{"compound": "monoclinic TaAt4", "space_group": "C2/m, No. 12", "method": "HSE06+D3", "calculated width of the largest electronic gap close to EF [eV]": 0.735, "calculated HOMO-LUMO gap [eV]": 0.735}
{"compound": "hexagonal Ga4YbMg", "space_group": "P-6m2, No. 187", "method": "DFT (PBEsol)", "average DOS within approximately ±0.2 eV of the Fermi level [states/eV per atom]": 0.371, "VRH shear modulus G [GPa]": 37.97, "polycrystalline Young's modulus (Hill) [GPa]": 95.27, "elastic tensor component C11 [GPa]": 118.6, "elastic tensor component C12 [GPa]": 62.47, "elastic tensor component C13 [GPa]": 32.72}
{"compound": "rhombohedral Ni2Co3CuS8", "space_group": "R3m, No. 160", "method": "PBEsol+DMFT", "maximum dynamically screened moment of a d shell in the paramagnetic state [Bohr magnetons]": 0.158, "largest instantaneous d-shell moment m_inst [Bohr magnetons]": 1.309}
{"compound": "tetragonal ordered Hf0.5Zr0.5Au", "space_group": "P4mm, No. 99", "system": "neutral Au-on-Hf antisite defect, 32-atom supercell, elemental reference states", "method": "DFT (PBEsol)", "formation enthalpy [eV]": 1.37}
{"compound": "InGaAlP3", "space_group": "Cc", "system": "(010) surface, 5.9 Å film", "method": "HSE06 hybrid DFT", "IP [eV]": 5.76}
{"compound": "Rb4RhO5", "space_group": "I4", "system": "F substituting for O (site 1 of 2), 1 in 15", "method": "PBEsol+DMFT", "maximum dynamically screened moment of a d shell in the paramagnetic state [Bohr magnetons]": 1.821, "largest instantaneous d-shell moment m_inst [Bohr magnetons]": 2.142}
{"compound": "rhombohedral PdCoRh2Sc4(10-10) slab", "space_group": "R-3m, No. 166", "system": "5.2 Å thick film", "method": "HISS", "average DOS within approximately ±0.2 eV of the Fermi level [states/eV per atom]": 0.537}
{"compound": "triclinic Al4Ga4P7As", "space_group": "P1, No. 1", "system": "neutral interstitial H atom, 32 atoms per supercell", "method": "HSE06 hybrid DFT", "remark": "doubtful", "total spin moment ms of the cell [Bohr magnetons]": 0.000, "max. atomic spin moment ms [Bohr magnetons]": 0.000}
{"compound": "tetragonal AlCoY2", "space_group": "P4/mmm, No. 123", "method": "WC", "net magnetic moment μ [Bohr magnetons per atom]": 0.17}
{"compound": "tetragonal AlCuCr", "space_group": "P4/nmm, No. 129", "method": "DFT (PBEsol)", "remark": "without LO-TO splitting", "maximum zone-center phonon frequency (no LO-TO splitting) [1/cm]": 382}
{"compound": "Zr4Ru", "space_group": "P-1", "method": "r²SCAN+SOC", "average DOS within approximately ±0.4 eV of the Fermi level [states/eV per atom]": 1.013}
{"compound": "rhombohedral LaCa4", "space_group": "R-3m, No. 166", "system": "neutral La vacancy, 35 atoms per supercell", "method": "DFT (PBEsol)", "average DOS within approximately ±0.4 eV of the Fermi level [states/eV per atom]": 1.317}
{"compound": "rhombohedral Al4Cu2Co", "space_group": "R-3m, No. 166", "system": "neutral Al-on-Cu antisite defect, 28 atoms per supercell", "method": "DFT (PBEsol)", "average DOS within approximately ±0.4 eV of the Fermi level [states/eV per atom]": 0.478, "spin polarisation in the vicinity of the Fermi level [%]": -13.77, "total spin moment ms of the cell [Bohr magnetons]": 2.272, "max. atomic spin moment ms [Bohr magnetons]": 0.593}
{"compound": "orthorhombic Cu2BaTe2(010) slab", "space_group": "Pnma, No. 62", "system": "6.6 Å thick film", "method": "HSEsol", "calculated lowest direct band-gap energy E_dir [eV]": 1.697}
{"compound": "Ir13AuRh2", "space_group": "C2", "system": "far pair", "method": "HSEsol", "remark": "doubtful: it includes the strain energy of another functional's geometry", "defect–defect interaction energy (negative if attractive) [eV]": 0.122}
{"compound": "tetragonal Pt2FeTa(100) slab", "space_group": "I4/mmm, No. 139", "system": "3.8 Å thick film", "method": "DFT (PBEsol)", "mean nearest-neighbour (NN) spacing [angstrom]": 2.552, "film thickness measured between the outermost atomic centers [angstrom]": 1.882, "minimum interatomic distance [angstrom]": 2.508}
{"compound": "Sc2Ge3S3Te3", "space_group": "R3m", "system": "Mn substituting for Sc (3-fold site), 1 in 6", "method": "HSE12", "total spin moment ms of the cell [Bohr magnetons]": 4.445, "max. atomic spin moment ms [Bohr magnetons]": 4.515}
{"compound": "YPtGa4", "space_group": "Cmcm", "system": "(110) surface, 12.2 Å film", "method": "HSE06 hybrid DFT", "remark": "doubtful: it includes the strain energy of another functional's geometry", "specific surface energy [J m-2]": 1.25}
{"compound": "tetragonal NbZr5CN5", "space_group": "P4/mmm, No. 123", "system": "neutral Nb-on-Zr antisite defect (next to 1 C and 5 N), 48 atoms per supercell", "method": "HSE06 hybrid DFT", "average DOS within approximately ±0.4 eV of the Fermi level [states/eV per atom]": 0.247}
{"compound": "KAg2AlF6", "space_group": "R-3", "system": "Hg substituting for Al, 1 in 4", "method": "HSE06 hybrid DFT", "calculated width of the largest electronic gap close to EF [eV]": 3.430, "calculated HOMO-LUMO gap [eV]": 0.000, "total spin moment ms of the cell [Bohr magnetons]": 1, "max. atomic spin moment ms [Bohr magnetons]": 0.146}
{"compound": "tetragonal AlNaSe2(100) slab", "space_group": "I4/mcm, No. 140", "system": "11.3 Å thick film", "method": "r²SCAN+D3(BJ)-ATM", "CBM depth below vacuum [eV]": 3.30}
{"compound": "cubic PtRhGe(110) slab", "space_group": "F-43m, No. 216", "system": "4.1 Å thick film", "method": "PBEsol+DMFT", "maximum dynamically screened moment of a d shell in the paramagnetic state [Bohr magnetons]": 0.216, "largest instantaneous d-shell moment m_inst [Bohr magnetons]": 1.221, "quasiparticle mass enhancement 1/Z": 1.214}
{"compound": "tetragonal Pt4Sc5Mg", "space_group": "P4/mmm, No. 123", "system": "neutral Mg vacancy, 40 atoms per supercell", "method": "r2SCAN meta-GGA", "average DOS within approximately ±0.4 eV of the Fermi level [states/eV per atom]": 0.643}
{"compound": "ZrTi2NiSi4", "space_group": "Pm", "method": "DFT (PBEsol)", "B0 [GPa]": 154}
{"compound": "cubic GaRh2Mn(110) slab", "space_group": "Fm-3m, No. 225", "system": "10.6 Å thick film", "method": "DFT (PBEsol)", "average DOS within approximately ±0.2 eV of the Fermi level [states/eV per atom]": 0.835, "spin polarisation in the vicinity of the Fermi level [%]": 48.02, "max. atomic spin moment ms [Bohr magnetons]": 3.791}
{"compound": "Hf4S2Se5Te", "space_group": "Pm", "system": "neutral Se vacancy (site 2 of 5), 48-atom cell", "method": "rMS-RPBEl", "remark": "doubtful: the moment doesn't fit the electron count, so bands are partly filled on this k-mesh", "total spin moment ms of the cell [Bohr magnetons]": 0.519, "max. atomic spin moment ms [Bohr magnetons]": 0.068}
{"compound": "SbTaO4", "space_group": "Pnna", "method": "DD-r²SCANH", "calculated width of the largest electronic gap close to EF [eV]": 4.723, "calculated HOMO-LUMO gap [eV]": 4.723, "experimental value": "SbTaO4 (Pna21): band gap = 3.7 eV (powder, diffuse reflectance)"}
{"compound": "Y2GeAs", "system": "thin (010)-oriented layer, ~11 Å thick, indexed on the ordered crystal's axes, outermost Y replaced by Lu", "method": "optB86b-vdW", "average DOS within approximately ±0.2 eV of the Fermi level [states/eV per atom]": 0.467}
{"compound": "TiTa2W8", "system": "(001) film, about 14 Å thick (on the ordered crystal's own axes), with Mo for the outermost W", "method": "DFT (PBEsol)", "average DOS within approximately ±0.2 eV of the Fermi level [states/eV per atom]": 0.777}
{"compound": "Bi8Se3", "space_group": "C2/m", "method": "DFT-LDA", "calculated HOMO-LUMO gap [eV]": 0.000}
{"compound": "rhombohedral BiScSr2O6", "space_group": "R-3, No. 148", "method": "MACE-MPA-0 (machine-learned potential)", "highest Γ-point phonon frequency of the simulation cell [1/cm]": 678.2}
{"compound": "Y3Ag3Al8", "space_group": "C2/m", "system": "Zn substituting for Al (5-fold site), 1 in 16", "method": "PET-OMat-S (machine-learned potential)", "energy of substitution [eV]": 0.01}